Calculated properties

We ran vdW-DF3-opt2 on ordered Hf0.5Ti1.5N in Imma and found that its ΔHf is -1.44 eV per atom. We ran DFT-PBEsol on rock salt NaCl (biaxially strained by +1.6% in the (110) plane) and found that its lowest zone-centre optic mode frequency (negative when imaginary) is 144.8 cm-1, its ε∞ (isotropic average) is 2.550 and its isotropically averaged refractive index n(λ → ∞) is 1.597. Experimentally, unstrained NaCl (Fm-3m) has an electronic permittivity of 2.33. Experimentally, unstrained NaCl (rock salt, Fm-3m) has a refractive index of 1.54 (at 2000 nm). We ran GW (G₀W₀@r2SCAN) on MgCdTeS in Pm (+1.8% shear strain between [001] and [010]) and found that its calculated band gap is 2.25 eV. When CdPd7 in Fm-3m (uniaxial [110] strain of -2.4%) is calculated with DFT-PBEsol, the cell volume per atom is 14.9 Å³ per atom. When ordered Hg0.8Mg0.2S in R3m is calculated with DFT-PBEsol, the calculated band gap is 0.00 eV. When InTe-II (+2.4% (111) biaxial strain, out-of-plane dimension fixed) is calculated with MACE-MPA-0 (machine-learned potential), the lowest zone-centre optic mode frequency (negative when imaginary) is 51.72 cm-1. We ran DFT-HSE06 on Co2TaMg in P4/mmm (remark: doubtful; without LO-TO splitting) and found that its ω_max(Γ) is 269 cm-1. We ran DFT (LDA) on InAs in P4/nmm (remark: without LO-TO splitting) and found that its ω_max(Γ) is 183 cm-1. In experiments on InAs (F-43m), the highest zone-centre phonon is 216.3 cm⁻¹ (Raman line scan).